First-principles data

## gray arsenic (space group R-3m, no. 166), under uniaxial strain of +1% in the [1-100] direction
rVV10 results
lowest ω_opt(Γ) (< 0 if imaginary): 173.0 cm^-1

## ZrNb2Mn (space group P4/mmm), +3% uniaxial strain along [110]
DFT (PBEsol) results
cell volume per atom: 16.8 Å³/atom

## manganese diboride (space group P6/mmm, no. 191)
PBEsol+DMFT results
largest long-lived d-shell local moment in the paramagnetic state: 1.552 Bohr magnetons
largest unscreened (instantaneous) d-shell local moment: 2.323 Bohr magnetons

## MgZn3Te4 (space group P-43m, no. 215)
HSE06 hybrid DFT results
calculated band-gap energy: 2.27 eV
observed: MgZn3Te4 (alloy, F-43m): band gap = 2.4 eV (UV-vis-NIR transmittance)

## C6H14N4O4S2 (space group P-1, no. 2), at 0.5 GPa
HSE06+D3 results
calculated smallest valence-to-conduction band gap at the same k-point: 3.682 eV

## Ta8NbV5 (space group Pm, no. 6), under uniaxial strain of -1% in the [100] direction
r2SCAN meta-GGA results
cell volume per atom: 16.4 Å³/atom

## V2InN (space group P63/mmc, no. 194)
v2-sregTM results
density of states within about 0.2 eV of the Fermi energy: 0.738 states/eV per atom

## CrMnNi6 (space group P4/mmm, no. 123)
PBEsol+SOC results
net magnetization: 0.71 Bohr magnetons per atom

## C6H5BrN2 (space group P-1), at 1 GPa
HISS+SOC results
calculated band-gap energy: 3.43 eV

## wurtzite-stannite copper cadmium germanium sulfide, under uniaxial strain of +1.6% in the [001] direction
r2SCAN meta-GGA results
conduction-band effective mass: 0.15 mₑ

## Cr2TaMoC4 (space group Pmm2, no. 25), under uniaxial strain of -0.75% in the [010] direction
MACE-MPA-0 (machine-learned potential) results
cell volume per atom: 9.7 Å³/atom

## TiSHCl (space group R3m, no. 160), biaxial ε∥ = +1.6%, (0001) plane
HSE06+D3 results
out-of-plane strain ε⊥ for the (0001) orientation: -0.477 %

## Ti2AgAl3 (space group P63/mmc, no. 194)
DFT (PBEsol) results
cell volume per atom: 15.9 Å³/atom

## caesium hexafluorogermanate (space group Fm-3m, no. 225)
DFT (PBEsol) results
static dielectric constant κ: 6.0

## Sc4ZrAg5 (space group P4/mmm, no. 123)
PET-OMat-S (machine-learned potential) results
elastic modulus C44: 43.08 GPa
νH: 0.367
polycrystalline longitudinal sound velocity: 4.152 km s⁻¹
transverse elastic wave velocity in the polycrystal: 1.904 km s⁻¹
elastic Debye temperature θD: 234.1 K

## InNi3Sn3 (space group Cm)
AM05 results
density of states within about 0.2 eV of the Fermi energy: 0.477 states/eV per atom